Simulation summary

Calculations on Ce7Ni3 [P63mc] with revPBE yield a magnetization M of 0.18 μ_B/atom. Calculations on monoclinic Bi7 F11 O5 [C2, no. 5] with BLYP yield a volume per atom of 16.3 Å3/atom. As measured, it has a volume of 14.85 Å³/atom (293 K, diffraction). Calculations on body-centered cubic Ba with GGA-PBEsol yield an a of 4.881 Å. In experiments on it, a = 5.02 Å (bcc, 298 K). With vdW-DF2, we obtain for monoclinic Eu1 Ge1 K1 S4 [P2₁, no. 4] a magnetization M of 0.86 μ_B/atom. With BEEF-vdW, under hydrostatic pressure, we obtain for tetragonal BaMoO₄ a bulk elastic modulus of 51 GPa. Experiment gives it a bulk modulus of 56 GPa (scheelite, high-pressure synchrotron powder X-ray diffraction). Calculations on PrH2 [Fm-3m] with HSE yield an a of 5.547 Å. When it is measured, a = 5.518 Å (β (fluorite), 300 K). Calculations on wadeite-type K₂Si₄O₉ with LAK yield a computed lowest direct bandgap of 5.95 eV. With r²SCAN, we obtain for stannite-type Cu₂CoSnS₄ an a of 5.382 Å and a c-axis length of 10.712 Å. In experiments on Cu2CoSnS4 (I-42m), a = 5.402, c = 10.805 Å (stannite, 300 K). Calculations on magnesite (MgCO3) [R-3c] with HSE06+D3 (remark: of the electrons alone, at long wavelengths) yield a refr. index of 1.62 and a linear birefringence of 0.172. Experimentally, MgCO3 (R-3c) has a refractive index of 1.65 (magnesite, orientation-averaged, visible, relative to air) and a size of the birefringence of 0.191 (magnesite, at 589 nm, uniaxial negative). Calculations on rock-salt LaTe [Fm-3m, no. 225] with GGA-PBEsol yield a volume per atom of 32.6 Å3/atom. In the lab, it shows a volume of 32.91 Å³/atom (diffraction). Calculations on TiCoSn [F-43m] with rVV10 yield a heat of formation of -0.27 eV per atom. Calculations on CoSb3 [Im-3] with BEEF-vdW yield an elastic tensor component C33 of 167 GPa, an elastic tensor component C44 of 46.9 GPa and an elastic tensor component C66 of 46.9 GPa. Calculations on Y₃Sc₂Al₃O₁₂ garnet with vdW-DF-cx yield a heat of formation of -3.55 eV per atom. With revPBE+D3, we obtain for H-phase Ti₂AlC a longitudinal sound velocity of 8.80 km s⁻¹, a shear sound velocity of 5.54 km s⁻¹ and a T_Debye of 768 K. Experiment gives Ti2AlC (P63/mmc) a longitudinal speed of sound of 8500 m/s (211 MAX phase), a transverse speed of sound of 5.4 km/s (211 MAX phase) and a Debye temperature of 741 K (211 MAX phase, from elastic constants). Calculations on Nd2Ti2O7 [P21] with HSEsol (remark: of the electrons alone, at long wavelengths) yield a refr. index of 2.18 and a linear birefringence of 0.0906. With vdW-DF3-opt2, we obtain for α-MoSi₂ a bulk elastic modulus of 207 GPa. When it is measured, the bulk modulus is 210 GPa. Calculations on Sr2CaWO6 [P21/c] (on the r2SCAN structure) with DD-r²SCANH with spin-orbit coupling yield a computed energy band gap of 5.64 eV. Experimentally, it has an optical gap of 3.6 eV (at room temperature, from the onset of optical absorption). With HSEsol, we obtain for karrooite (MgTi₂O₅) [Cmcm, no. 63] a computed energy band gap of 4.53 eV. In the lab, it shows a band gap of 3.4 eV (pseudobrookite). Calculations on KNb3O8 [Cmcm] with r²SCAN+rVV10 (remark: the highest of several in any direction) yield a zone-centre longitudinal optic mode frequency of 1006 cm^-1. With r²SCAN+D3, we obtain for cubic Ni₂HfGa intermetallic [Fm-3m, no. 225] an a of 5.995 Å. As measured, it has a = 6.045 Å (diffraction). Calculations on tetragonal Cl1 Na3 O4 W1 [P4/nmm, no. 129] with HSE yield an a of 7.528 Å and a c-axis length of 5.362 Å. Experimentally, it has a = 7.518, c = 5.36 Å (293 K, diffraction). With BEEF-vdW, we obtain for defect chalcopyrite ZnGa₂Se₄ [I-4, no. 82] an a of 5.663 Å and a c-axis length of 11.131 Å. Experimentally, ZnGa2Se4 (I-4) has a = 5.496, c = 10.99 Å (defect chalcopyrite, 298 K, structure assignment uncertain). Calculations on cristobalite-type BPO₄ with HSE yield an ion-clamped dielectric constant of 2.45. Measurements on BPO4 (I-4) find an electronic permittivity of 2.7 (tetragonal I-4, single crystal, in the basal plane, 300 K, FTIR reflectivity). Calculations on dhcp La [P63/mmc] with r²SCAN+D3 yield a volume per atom of 35.8 Å3/atom. As measured, it has a volume of 37.42 Å³/atom (diffraction). With GLLB-SC, we obtain for hexagonal Na₃Sb [P6₃/mmc, no. 194] (on the r2SCAN+rVV10 structure) a computed energy band gap of 1.93 eV. Experiment gives Na3Sb (P63/mmc) a band gap of 1.1 eV (hexagonal, Na3As type, n-type). With GGA-PBE, we obtain for cubic Laves phase LuIr₂ a heat of formation of -0.79 eV per atom. With optB86b-vdW, we obtain for alpha-Ti [P6₃/mmc, no. 194] an aggregate shear modulus of 47.1 GPa, a tensile modulus (isotropic) of 125 GPa, an effective isotropic Poisson ratio of 0.323, an elastic tensor component C11 of 183 GPa, an elastic tensor component C12 of 85.4 GPa and an elastic tensor component C13 of 81.5 GPa. In experiments on Ti (P63/mmc), the shear modulus is 44 GPa (alpha, hcp, commercially pure), the Young's modulus is 103 GPa (298 K, wire), the Poisson's ratio is 0.34 (>99% purity), the C11 is 160 GPa (experimental value quoted from Landolt-Börnstein), the C12 is 92 GPa (hcp alpha, single crystal, ultrasonic) and the C13 is 69 GPa (α, hexagonal close-packed, single crystal, 298 K, adiabatic). Calculations on orthorhombic cerium nickel carbide CeNiC₂ [Amm2, no. 38] with BLYP (remark: in its own antiferromagnetic order) yield a magnetization M of 0.00 μ_B/atom. With HSE, we obtain for spinel CdFe2O4 [Fd-3m] a computed energy band gap of 3.39 eV. In experiments on CdFe2O4 (Fd-3m), the band gap is 2.3 eV (n-type electrode). With SCAN, we obtain for chalcopyrite LiGaTe₂ an a of 6.351 Å and a c-axis length of 11.843 Å. As measured, it has a = 6.338, c = 11.701 Å (chalcopyrite, 300 K, powder XRD). With rVV10, we obtain for Heusler Ru2MnGa [Fm-3m] a μ_spin(Mn) of 2.44 Bohr magnetons. With BLYP, we obtain for cubic lithium palladium boride Li₂Pd₃B [P4₃32, no. 212] a longitudinal sound velocity of 4.42 km s⁻¹, a shear sound velocity of 1.82 km s⁻¹ and a T_Debye of 251 K. In the lab, it shows a Debye temperature of 221 K (polycrystal, calorimetric, normal state in 7 T, relaxation calorimetry).